Simulation summary

CaSn2 in R-3m, (11-20) surface, 4.4 Å film
functional: PBEsol
work function Φ: 3.4 eV

MgLaCuZn in F-43m, (110) slab, 7.3 Å film
functional: r²SCAN
work function Φ: 3.1 eV

Y2ScRh3, (010)-oriented slab, about 14 Å thick ({110} on the underlying cubic axes), with Pt for the outermost Rh
functional: HISS+SOC
work function Φ: 3.5 eV

ZrSnTe4 in P2/m, ultrathin sheet, 2 layers
functional: r2SCAN+D3(BJ)
work function Φ: 5.4 eV

ScInAl in P-6m2, (11-20) slab, 7.0 Å film
functional: PBEsol
work function Φ: 4.2 eV

ScHf2N3 in P-3m1, (10-10) slab, 11.0 Å film
functional: r2SCAN+SOC
work function Φ: 4.2 eV

VMnCoSi in F-43m, (110) surface, 4.0 Å film
functional: optPBE-vdW
remark: doubtful
work function Φ: 4.7 eV

Pd2B in Pnnm, (010) slab, 12.7 Å film
functional: r2SCAN+SOC
work function Φ: 4.5 eV

IrRh3 in Pm-3m, (111) slab, 4.4 Å film
functional: HSE12s
work function Φ: 5.3 eV

Mg4GaSn in P4/mmm, (101) slab, 15.2 Å film
functional: r²SCAN
work function Φ: 3.7 eV

HfTiAsP in P-3m1, (11-20) slab, 5.4 Å film
functional: HSE06
work function Φ: 4.1 eV

Hf2Ti3CN4 in I4mm, (110) slab, 6.5 Å film
functional: r²SCAN
work function Φ: 2.6 eV

Ru4Ni3, (100)-oriented slab, about 8 Å thick ({221} on the underlying cubic axes)
functional: HSE06
work function Φ: 4.6 eV

Mg3YZn3 in P6_3/m, (0001) slab, 9.1 Å film
functional: HSE06
work function Φ: 3.7 eV

Ta2NbW3 in Cmmm, (010) slab, 13.6 Å film
functional: PBEsol
work function Φ: 4.8 eV

titanium ditelluride in R-3m, ultrathin sheet, 1 layer
functional: mBEEF
work function Φ: 5.1 eV
measured: TiTe2 (1T-CdI2 type, P-3m1): work function = 5.5 eV ((001) face, very-low-energy electron diffraction)

Sc3Pt2, (10-10)-oriented slab, about 12 Å thick, with Ag for the outermost Pt
functional: LDA
work function Φ: 4.0 eV

Hf5C4N in C2/m, (100) slab, 4.7 Å film
functional: BEEF-vdW
work function Φ: 4.5 eV

K2NaCdF6 in I4/m, (100) slab, 12.0 Å film
functional: PBEsol
work function Φ: 7.7 eV

Pd8AuSn2 in C2/m, (001) surface, 12.1 Å film
functional: r²SCAN
work function Φ: 4.6 eV

CrIrNi in P2_1/m, (010) slab, 10.4 Å film
functional: vdW-DF-cx
work function Φ: 5.0 eV

LaCoBN in P4/nmm, (100) slab, 9.2 Å film
functional: LDA
work function Φ: 3.3 eV

TaNbWRu in F-43m, (110) surface, 6.7 Å film
functional: r2SCAN+SOC
work function Φ: 4.6 eV

TaMn2Co3 in Cmmm, (010) slab, 12.3 Å film
functional: PBEsol
work function Φ: 4.7 eV

ruthenium monoboride in Immm, (010) slab, 7.4 Å film
functional: PBEsol
work function Φ: 5.5 eV

Mn6Rh5Pd in Cmmm, (010) slab, 6.4 Å film
functional: HSE06
work function Φ: 4.5 eV

V4Rh4Co in I4/mmm, (001) slab, 3.6 Å film
functional: r2SCAN+rVV10
work function Φ: 4.6 eV

AgCu8 in R-3, (0001) slab, 18.8 Å film
functional: BLYP
work function Φ: 4.3 eV

dizirconium carbide in R-3m, (11-20) slab, 6.6 Å film
functional: LDA
work function Φ: 3.3 eV

Sc3AsSe2 in C2/m, (010) slab, 11.5 Å film
functional: r²SCAN
work function Φ: 3.4 eV

Ir2In5, (001) film, about 11 Å thick, with La for the outermost In
functional: PBEsol
work function Φ: 4.1 eV

Pd2Ni in I4/mmm, (100) slab, 4.1 Å film
functional: HSE06
work function Φ: 4.5 eV